Simulation summary

At the r2SCAN+U+rVV10 level, triclinic rubidium iron iodide (Rb2FeI4) [P-1] shows a largest atomic moment of 3.58 μB, a magnetisation of 0.00 T and a lead of parallel spins over the best other order of -1 meV per magnetic atom.
According to r2SCAN, orthorhombic chromium hydride (CrH2) [Pnnm] has a largest atomic moment of 2.28 μB, a magnetisation of 0.00 T, a size of the spin polarisation at Fermi level of 0.0 % and a lead of parallel spins over the best other order of -74 meV per magnetic atom.
At the r2SCAN level, MnAuSb [I-4m2] shows a largest atomic moment of 4.20 μB, a magnetisation of 0.00 T, a size of the spin polarisation at Fermi level of 0.0 % and a lead of parallel spins over the best other order of -172 meV per magnetic atom. Experimentally, MnAuSb (F-43m) has an ordered moment of 4.2 μB (for Mn).
According to r2SCAN+U, triclinic Fe4B6O13 [P1] has a largest atomic moment of 3.40 μB, a magnetisation of 0.00 T and a lead of parallel spins over the best other order of -20 meV per magnetic atom.
According to r2SCAN+rVV10, hexagonal cesium rhenium telluride (CsRe3Te3) [P63/m] (remark: the magnetic order is undecided) has a largest atomic moment of 0.53 μB, a magnetisation of 0.11 T, a size of the spin polarisation at Fermi level of 65 % and a lead of parallel spins over the best other order of 0.8 meV per magnetic atom.
At the r2SCAN level, Cs2OsI6 [I4/mmm] shows a largest atomic moment of 1.35 μB and a magnetisation of 0.00 T.
According to r2SCAN+U+rVV10, monoclinic rubidium cobalt oxide (RbCoO2) [P21/c] has a largest atomic moment of 2.70 μB, a magnetisation of 0.00 T and a lead of parallel spins over the best other order of -176 meV per magnetic atom.
At the r2SCAN+rVV10 level, monoclinic manganese tin iodide (MnSnI4) [C2/m] shows a largest atomic moment of 4.55 μB, a magnetisation of 0.00 T and a lead of parallel spins over the best other order of -3 meV per magnetic atom.